Calculated properties

| crystal | symmetry | case | theory | remark | result | measured |
|---|---|---|---|---|---|---|
| VW2 | - | (001) film, about 13 Å thick ({110} on the underlying cubic axes), with Cr for the outermost W | DFT-LDA | - | calculated band gap E_g 0.0 eV | - |
| monoclinic IrTi2ZrHf4Si8 | Pm | - | DFT (PBEsol) | - | DOS within ~0.4 eV of E_F 0.429 states/eV per atom; mixing enthalpy with respect to Pm Hf4Ti3IrSi8 and Pm Hf4Zr3IrSi8 -0.372 meV/atom | - |
| CdGeN2 | P3m1 | (11-20) surface, 4.9 Å film | DFT (PBEsol) | - | surface energy 1.0 J/m² | - |
| monoclinic ordered Na0.5Li0.5ScF4 | P2/m | - | DFT (PBE) | doubtful: the cell and its end members may not have kept one structure | mixing enthalpy with respect to R-3m NaScF4 and R-3m LiScF4 1.151 meV/atom | - |
| Ge3C | R3m | - | PET-OMat-S (machine-learned potential) | - | bulk modulus 82 GPa | - |
| Ag3Ge | P-6m2 | (11-20) surface, 4.3 Å film | DFT-LDA | - | work function Φ 4.9 eV | - |
| tetragonal Ni2Pd | I4/mmm | - | DFT-LDA | - | DOS within ~0.2 eV of E_F 1.789 states/eV per atom; average Fermi velocity 2.376 10⁵ m/s; electron spin polarization in an energy window around E_F -77.98 %; largest atomic spin magnetic moment 0.704 Bohr magnetons | - |
| β-gallium nitride | - | - | PET-OMat-S (machine-learned potential) | - | ΔH_f -0.5 eV/atom | GaN (P63mc): formation enthalpy -0.67 eV per atom (a quantity whose measured values have been debated) |